At the r2SCAN level, NaCl-type americium monophosphide shows an E_f of -1.41 eV/atom.
According to r2SCAN, the (001) surface plane of MgZr2N3 (space group Pnma, No. 62) (9.5 Å film) has a calculated electronic band gap of 0.00 eV.
According to LDA, the (100) surface of Mn2B (space group I4/mcm) (5.0 Å film) (remark: doubtful: it includes the strain energy of another functional's geometry) has an E_surf of 4.40 J m-2.
At the rMS-RPBEl level, Cs2UI4Br2 (space group I4/mmm, No. 139) (remark: doubtful: it includes the strain energy of another functional's geometry) shows an E_f of -1.28 eV/atom.
According to LDA, a Zr dopant on a Ta site in Ba2BiTaO6 (space group R-3, No. 148) (1 in 4) (remark: doubtful) has a total spin moment per cell of 0.394 μB and a max. atomic spin moment ms of 0.026 μB.
At the HSE06 level, the (11-20) surface plane of NbAu2 (space group P6/mmm, No. 191) (6.9 Å film) shows a vacuum work function of 5.04 eV.
According to LDA, the (10-10) surface of MgNi (space group P63/mmc) (4.3 Å film) has a vacuum work function of 3.45 eV.
At the HSE06 level, NiPt3Ag5 (space group Imm2, No. 44) shows a DOS within ~0.4 eV of EF of 0.447 states/eV per atom.
At the TASK level, the (010) surface plane of Al2Ge2O7 (space group P21/c, No. 14) (14.4 Å film) shows a VBM depth below vacuum of 8.20 eV.
According to HISS, a neutral vacant Pd site (next to 8 Au and 4 Pd) in Pd3Au4Cu (space group C2/m, No. 12) (32-atom cell) (remark: doubtful: the average over energy may be far from the value at the Fermi level itself, and can even change the other way) has a DOS within ~0.4 eV of EF of 0.225 states/eV per atom.
At the PBEsol level, an Ag dopant on a Pd site in delta-Pd2Al3 (1 in 18) shows a DOS within ~0.4 eV of EF of 0.234 states/eV per atom.
According to r2SCAN, a F dopant on an O site (3-fold site) in Na2MnTeO6 (space group R3, No. 146) (1 in 24) has a lattice constant a of 5.155 Å, a c lattice constant of 15.80 Å and a volume change per atom of 1.330 %.
According to PBEsol, ZrAuZn2 (space group F-43m, No. 216) has a volume per atom of 16.6 Å3/atom.
According to SevenNet-l3i5 (machine-learned potential), KRhTe2 (space group R3m) has a Hill shear modulus of 15.72 GPa, an E_VRH of 41.72 GPa, a stiffness matrix element C11 of 67.53 GPa, a stiffness matrix element C12 of 33.93 GPa, a stiffness matrix element C13 of 26.76 GPa and a stiffness matrix element C33 of 55.00 GPa.
At the optB86b-vdW level, Ba2YFe3O8 (space group P4/mmm) (remark: not the ground state) shows a DOS within ~0.4 eV of EF of 0.452 states/eV per atom, a DOS spin polarization near EF of -43.04 % and a max. atomic spin moment ms of 3.553 μB. When Ba2YFe3O8 (P4/mmm) is measured, the ordered moment is 3.49 μB (for Fe, 295 K, neutron powder diffraction).
According to PBEsol, Fr2KNiF6 (space group I4/mmm, No. 139) has a lattice constant a of 6.269 Å and a c lattice constant of 9.199 Å.